The (001) surface of gamma-TiCu (P4/nmm) (5.8 Å film) was studied in PBEsol, where its work function equals 4.24 eV.
Within PBEsol, a 2D sheet of 1T-TiSe2 (P-3m1) (3 layers thick) is found to have a work function of 5.41 eV.
The (0001) surface plane of hexagonal close-packed Lu (t_film = 16.1 Å) was studied in PBE, where its work function equals 3.53 eV. Experimentally, Lu (P63/mmc) has a work function of 3.3 eV (experimental value quoted from Michaelson's 1977 compilation).
Within PBE, the (0001) surface plane of hexagonal TaSi2 (t_film = 4.4 Å) is found to have a work function of 4.52 eV. When TaSi2 (P6222) is measured, the work function is 4.71 eV (298 K).
Within r2SCAN, the (111) surface plane of Ag3Ni (Pm-3m) (t_film = 9.0 Å) is found to have a work function of 4.57 eV.
Within LDA, a sheet of graphite (C) (P63/mmc) (1 layer) (remark: doubtful) is found to have a work function of 4.49 eV. Experiment gives C (monolayer graphene, P63/mmc) a work function of 4.52 eV (monolayer, scanning Kelvin probe force microscopy).
Within PBEsol, the (110) surface plane of AgOsYLu (F-43m) (t_film = 9.7 Å) is found to have a work function of 3.64 eV.
Within r2SCAN, a (10-10) thin film of Fe2Cr (around 10 Å thick, {211} surface in the parent cubic setting) (remark: doubtful) is found to have a work function of 4.37 eV.
The (010) surface plane of SnRu2SeS2 (Pc) (t_film = 6.0 Å) was studied in LDA, where its work function equals 4.62 eV.
The (010) surface plane of HfTi2CN2 (Immm) (t_film = 4.4 Å) was studied in PBEsol, where its work function equals 2.70 eV.
The (110) surface plane of CdAg (Pm-3m) (t_film = 7.0 Å) was studied in PBEsol (remark: doubtful), where its work function equals 4.43 eV.
The (010) surface plane of alpha-Ga (t_film = 11.5 Å) was studied in PBEsol, where its work function equals 4.51 eV. When Ga (orthorhombic, Cmce) is measured, the work function is 4.2 eV.